Simulation summary

Crystal & Space group & Case & observed & Functional & Volume [Å³ per atom] \\
\hline
FeNi6Pt2 & C2/m & - & - & r²SCAN & 11.9 \\
half-Heusler LiCdP & F-43m & - & - & r²SCAN+rVV10 & 18.6 \\
Al8 Au3 & Cmmm & - & - & r²SCAN & 17.8 \\
As7 Li2 Te12 & Cm & - & - & r²SCAN & 28.3 \\
NbO(AsO4) & P21/c & - & - & r²SCAN & 15.0 \\
Hf1 Hg1 S6 Sc2 & C2/m & - & - & r²SCAN & 25.2 \\
Ac2 Li1 Na1 O2 Te2 & P4/nmm & - & - & r²SCAN+rVV10 & 24.1 \\
Cs1 In4 Ni3 & R-3m & - & - & r²SCAN+rVV10 & 23.0 \\
B5O6Br3 & R-3c & - & - & HSE06 & 18.9 \\
cupric oxide & P4₂/m & - & CuO (C2/c): volume 10.13 Å³/atom (diffraction) & r²SCAN+U & 10.0 \\
Rb3AsSe4 & Pnma & - & - & r²SCAN & 35.2 \\
Bi1 Rb1 Sn1 & P6₃mc & - & - & r²SCAN+rVV10 & 40.1 \\
Sb1 Si2 Te1 Zr2 & P2₁/m & - & - & r²SCAN & 20.8 \\
F1 Mo1 S7 Se8 Si7 & P1 & - & - & r²SCAN+rVV10 & 24.4 \\
Au1 C12 F23 & P1 & NM calculation & - & rev-vdW-DF2 & 14.0 \\
Pt2 W5 & I4/mmm & NM calculation & - & r²SCAN & 15.7 \\
In2 P4 S12 Zn1 & P2/c & - & - & r²SCAN+rVV10 & 21.8 \\
CsAg2VSeS3 & Ama2 & - & - & r²SCAN+rVV10 & 27.1 \\
As1 Ca1 Rb1 & P4/nmm & - & - & HSE06+D3 & 32.7 \\
zinc tin phosphide & R-3m & - & - & r²SCAN+rVV10 & 22.9 \\
Hf5 La1 N24 Sc18 & I4/mmm & - & - & r²SCAN & 11.7 \\
K6YZr4Se10 & R-3m & - & - & r²SCAN+rVV10 & 27.2 \\
Al3 Fe2 & C2/m & - & - & r²SCAN & 13.1 \\
Bi1 O4 Y1 & P42₁2 & - & - & HSE06+D3 & 12.6 \\
PZT 80/20 & Cm & - & - & HSE06 & 14.3 \\
As2 Ca1 Li4 & R-3m & - & - & r²SCAN+rVV10 & 17.8 \\
UCo2AsN & Cmcm & - & - & r²SCAN & 13.3 \\
Ag1 K1 Te4 Y2 & Cmcm & - & - & r²SCAN+rVV10 & 31.9 \\
Bi1 Cs3 O3 & P2₁3 & - & - & r²SCAN+rVV10 & 27.2 \\
chalcopyrite-type CuPN₂ & - & - & - & HSE06 & 9.6 \\
Bi3 Sb4 Sn2 Sr3 Th6 & P31m & - & - & r²SCAN+rVV10 & 34.5 \\
Cu1 Te10 Ti5 & Cm & - & - & r²SCAN & 27.4 \\